Formula	Space group	Case	Theory	Remark	Result	measured
Co₅GaC₂	Immm	-	optPBE-vdW	-	density of states N(E) averaged over approximately EF ± 0.4 eV 0.838 states/eV per atom; largest single-site spin moment (m_max) 0.863 μB	-
Ba₃Ga₃Si₂SbO₁₄	P321	-	evGW@r²SCAN	-	absorption edge at α = 10 μm⁻¹ 7.431 eV; reflectance at 589 nm 6.484 %; real part of the complex refractive index at 589 nm 1.683; extinction coefficient k at 589 nm 0.000; real part of the complex refractive index at 193 nm 1.871; extinction coefficient k at 193 nm 0.000	-
Hg₂Zn₃S₂Te₃	R3m	-3% [11̄00] uniaxial strain	Stillinger-Weber (force field)	-	mean atomic volume 26.5 Å^3/atom	-
HgGe₂SnTe₄	Cmmm	-	r2SCAN	-	computed Eg 0.00 eV	-
CuV₂O₆	P1̄	+2% [001] uniaxial strain, lateral dimensions fixed	PBEsol	-	net magnetic moment μ 0.11 μB/atom	-
PtPdGeSi	P4mm	-	LDA	-	computed Eg 0.00 eV	-
AlBN₂	P3m1	ε_biax = -0.75% in the (0001) plane	PBE0	-	computed smallest valence-to-conduction band gap at the same k-point 7.420 eV	-
BaMgAgGa	R3m	+2.4% [0001] uniaxial strain	r2SCAN	-	computed Eg 0.00 eV	-
SnO	Pmn2₁	-	r²SCAN+D3(BJ)	-	hole effective mass (harmonic mean over directions) 0.723 m₀	-
Li₃CuF₆	R3	-	r2SCAN	-	formation enthalpy -2.63 eV atom⁻¹	-
cubic YSn₃	-	-	PBEsol	-	average electron speed at the Fermi level 7.197 10⁵ m/s	-
Pt3Mn4	R3	-	HSE06	not the ground state	formation enthalpy -0.52 eV atom⁻¹	-
AlAuB₄	P6/mmm	at 3 GPa	MS2	-	mean atomic volume 9.2 Å^3/atom	-
rock-salt YN	Fm3̄m	-	LDA	-	mean atomic volume 13.9 Å^3/atom	volume = 14.65 Å³/atom (diffraction)
LiCaLuF6	P3	-	WC	doubtful	hole effective mass (harmonic mean over directions) 7.725 m₀	-
hcp Ti	-	-	PBEsol+SOC	-	density of states N(E) averaged over approximately EF ± 0.2 eV 1.167 states/eV per atom; average electron speed at the Fermi level 2.643 10⁵ m/s	-
Al₅N₃As₂	C2	-	SevenNet-0 (machine-learned potential)	without LO-TO splitting	top zone-centre optical mode 542 cm-1	-
MgCuO₂	I4mm	at the lattice parameters of MgSnO₂	rev-vdW-DF2	-	nearest-neighbor distance averaged over all atoms 1.934 Å; mean distance between the copper site and the 4 closest atoms 1.934 Å	-
La₂Lu₂SiGeO	Cmmm	-	r2SCAN	-	formation enthalpy -1.54 eV atom⁻¹	-
Ni2In-type Cu₂In	-	-	PBEsol	-	mean atomic volume 14.7 Å^3/atom	-
C8H8N2O2	C2/c	at 1.5 GPa	r²SCAN+D3(BJ)	without LO-TO splitting	top zone-centre optical mode 3223 cm-1	-
K₄Ta₃NbO₁₂	Im3̄m	-	PBEsol	-	mean atomic volume 12.6 Å^3/atom	-
BaCaHf₂O₆	Fm3̄m	-	LDA	-	computed Eg 3.56 eV	-
Ba₂Bi₂O₅	P2₁/c	at 3 GPa	PBEsol	-	effective mass of electrons 0.54 m₀	-
NbVMo₄	P2₁/m	ε_biax = +2.4% in the (001) plane	r2SCAN	-	longest Nb bond length in the first coordination shell 3.212 Å; strain component in the direction normal to (001) -2.087 %	-
LiCu₂TaSeS₃	Ima2	-	HSE06	-	computed Eg 2.75 eV	-
Zr3NbTi2Ge4	Amm2	-1.6% biaxial strain in the (100) plane	PBEsol	-	mean atomic volume 17.2 Å^3/atom	-
CoNi₂Ge₄	C2/m	at the lattice parameters of CoPt₂Ge₄	optPBE-vdW	-	density of states N(E) averaged over approximately EF ± 0.2 eV 0.488 states/eV per atom	-
ZrSnPtS6	P3m1	+1% biaxial strain in the (0001) plane, other dimensions held	HSE06+D3	-	computed Eg 1.44 eV	-
YFeB	P4/nmm	at 8 GPa	vdW-DF-cx	-	density of states N(E) averaged over approximately EF ± 0.2 eV 0.973 states/eV per atom; spin polarization around the Fermi energy -6.63 %; largest single-site spin moment (m_max) 0.359 μB	-
W4S7Te	P3m1	-	rVV10	doubtful: the gap is so narrow that the bands may be inverted	effective mass of electrons 0.47 m₀	-
TaSn₂	P6₄22	-	r2SCAN	-	mean atomic volume 20.5 Å^3/atom	TaSn2 (Fddd): volume = 22.04 Å³/atom (diffraction)